DFT results

When pseudowollastonite-type SrGeO3 (C2/c) is calculated with r2SCAN, the average volume per atom is 16 Å^3/atom. Measurements on it find a volume of 15.91 Å³/atom (293 K, diffraction).
We ran PBEsol on CaAl4 (I4/mmm) and found that its average volume per atom is 21 Å^3/atom.
When NiIn2 (I4/mmm) is calculated with r2SCAN, the average volume per atom is 19 Å^3/atom.
When defect chalcopyrite HgGa2Se4 (I-4) is calculated with r2SCAN+rVV10, the average volume per atom is 26 Å^3/atom.
When CdTc2O8 (cadmium pertechnetate) (P-3m1) is calculated with rev-vdW-DF2, the average volume per atom is 17 Å^3/atom.
When CaGe3Se4 (Pm) is calculated with r2SCAN+rVV10, the average volume per atom is 24 Å^3/atom.
We ran r2SCAN+rVV10 on Mg4Te3Se (I-42m) and found that its average volume per atom is 31 Å^3/atom.
We ran HSE06+D3 on alpha-PbF2 (Pnma) and found that its average volume per atom is 16 Å^3/atom. In the lab, PbF2 (Pnma) shows a volume of 15.91 Å³/atom (diffraction).
When CdAl2O4 (cadmium aluminum oxide) (R-3) is calculated with r2SCAN, the average volume per atom is 13 Å^3/atom.
When Dy4InSe3 (I4/mmm) is calculated with r2SCAN+rVV10, the average volume per atom is 25 Å^3/atom.
We ran r2SCANh on In6WO12 (R-3) and found that its average volume per atom is 12 Å^3/atom. Experiment gives it a volume of 12.19 Å³/atom (diffraction).
We ran r2SCAN on Li2NiIn8 (P4/mmm) and found that its average volume per atom is 22 Å^3/atom.
When Y3IrO (Cmcm) is calculated with r2SCAN, the average volume per atom is 20 Å^3/atom.
When Ba6Pt2Zn (P-31m) is calculated with r2SCAN, the average volume per atom is 47 Å^3/atom.
We ran r2SCAN on Pr2Cu5Al5 (Pmmm) and found that its average volume per atom is 17 Å^3/atom.
We ran r2SCAN on monoclinic Co4Al13 (C2/m) and found that its average volume per atom is 14 Å^3/atom. Measurements on Co4Al13 (Pmn21) find a volume of 14.27 Å³/atom (diffraction).